First-principles data

EAM (force field) predicts that cubic TaCo2 (space group Fd-3m) (at a pressure of 12 GPa) has a volume of 12 A^3/atom. In the lab, TaCo2 (Fd-3m) at ambient pressure shows a volume of 12.59 Å³/atom (diffraction). MACE-MPA-0 (machine-learned potential) gives double perovskite Ba2FeMoO6 (space group Fm-3m) a volume of 14 A^3/atom. Experimentally, it has a volume of 13.13 Å³/atom (diffraction).